Within AM05, Au2 Cu1 Mo1 (P4/mmm, tetragonal) is found to have an average volume per atom of 14.9 Å³ per atom.
Within GAM, TaTiFe4 (F-43m) (remark: doubtful) is found to have an average volume per atom of 13.6 Å³ per atom.
Within DFT-LDA, greenockite (cadmium(II) sulfide) (uniaxial strain ∥ [1-100]: -1.5%) is found to have an average volume per atom of 24.0 Å³ per atom. In experiments on unstrained CdS (P63mc), the volume is 25.12 Å³/atom (diffraction).
Within WC, rock-salt MgSe (Fm-3m) (-1% biaxial strain in the (001) plane) is found to have an average volume per atom of 20.0 Å³ per atom.
O3 Pb2 Zn1 (Immm, orthorhombic) was studied in DFT-LDA, where its average volume per atom equals 14.7 Å³ per atom.
In2 N1 Ti6 (Fm-3m, cubic) was studied in HISS, where its average volume per atom equals 15.8 Å³ per atom.
ordered MgSe₀.₂Te₀.₈ (I-4m2, tetragonal) (biaxially strained by -2% in the (001) plane) was studied in PET-OMAD-S (machine-learned potential), where its average volume per atom equals 31.4 Å³ per atom.
Hf1 O8 Si2 Zr1 (I-4m2, tetragonal) was studied in r2SCAN+D3(BJ)-ATM, where its average volume per atom equals 10.8 Å³ per atom.